## CsGdMo2O8 (Pccm)
r²SCAN+U results
volume per atom: 16.5 Å3/atom
experimental value: CsGdMo2O8 (P2/c): volume = 16.25 Å³/atom (300 K, diffraction)

## orthorhombic SiP2 (Pbam)
r²SCAN+rVV10 results
volume per atom: 20.7 Å3/atom
experimental value: SiP2 (Pa-3): volume = 15.36 Å³/atom (diffraction)

## Ti5Ir (Cmmm)
r²SCAN+D4 results
volume per atom: 16.1 Å3/atom

## Rb2TeO3 (C2/m)
PBE0 results
volume per atom: 24.0 Å3/atom
experimental value: volume = 22.73 Å³/atom (diffraction)

## ordered Zr0.25Ti0.75N (Cmmm)
r²SCAN results
volume per atom: 10.2 Å3/atom

## NdPtIn (P-62m)
r²SCAN results
volume per atom: 23.0 Å3/atom

## BaPd2As2 (I4/mmm)
r²SCAN+rVV10 results
volume per atom: 20.9 Å3/atom

## Lu4Hf3O12 (P-1)
r²SCAN results
volume per atom: 12.6 Å3/atom

## YMg3Ga2 (Immm)
r²SCAN results
volume per atom: 21.7 Å3/atom

## MgP4 (P21/c)
r²SCAN+rVV10 results
volume per atom: 19.5 Å3/atom
experimental value: volume = 19.46 Å³/atom (diffraction)

## Rb2Li2GeO4 (P-1)
r²SCAN+rVV10 results
volume per atom: 14.7 Å3/atom

## Zr5Si4 (P41212)
r²SCAN results
volume per atom: 18.5 Å3/atom

## Ge5Te6 (C2/c)
HSEsol results
volume per atom: 29.6 Å3/atom

## Ba3Ga2Al3 (P63/mmc)
r²SCAN results
volume per atom: 28.1 Å3/atom

## ScCuSi (Pnma)
r²SCAN results
volume per atom: 15.5 Å3/atom

## BaSr2Au2 (P21/m)
r²SCAN results
volume per atom: 36.2 Å3/atom

## Ba6Rh2Ag (C2/m)
r²SCAN results
volume per atom: 45.6 Å3/atom

## β-gallium oxyhydroxide (Pmn21)
r²SCAN+rVV10 results
volume per atom: 7.8 Å3/atom
experimental value: GaO(OH) (Pnma): volume = 8.22 Å³/atom (293 K, diffraction)

## WTe3O12 (R-3)
r²SCAN+rVV10 results
volume per atom: 11.5 Å3/atom

## scheelite-type silver perrhenate
r²SCAN results
volume per atom: 13.9 Å3/atom
experimental value: volume = 14.18 Å³/atom (297 K, diffraction)

## YZrPt6 (P4/mmm)
r²SCAN results
volume per atom: 16.7 Å3/atom

## Ca5CuPb3 (P63/mcm)
r²SCAN results
volume per atom: 29.5 Å3/atom

## Ag2ZrTeO6 (R-3)
PBE0 results
volume per atom: 12.3 Å3/atom

## Ta3Ir4Al (P4/mmm)
r²SCAN results
volume per atom: 15.2 Å3/atom

## Mg4In2N (I41/amd)
r²SCAN results
volume per atom: 18.1 Å3/atom

## iridium monoboride (P-6m2)
r²SCAN results
volume per atom: 10.8 Å3/atom

## VNi5 (C2/m)
r²SCAN results
volume per atom: 10.7 Å3/atom

## Mo3B4 (Immm)
r²SCAN results
volume per atom: 9.6 Å3/atom

## K2Zr2O5 (Pnna)
r²SCAN results
volume per atom: 15.3 Å3/atom
experimental value: volume = 15.36 Å³/atom (diffraction)

## CuGaCr4Te8 (F-43m)
r²SCAN results
volume per atom: 26.2 Å3/atom

## La3Bi2Te (C2/c), no spin
r²SCAN+rVV10 results
volume per atom: 35.5 Å3/atom

## Cu2SnSe2S (Cc)
r²SCAN results
volume per atom: 22.1 Å3/atom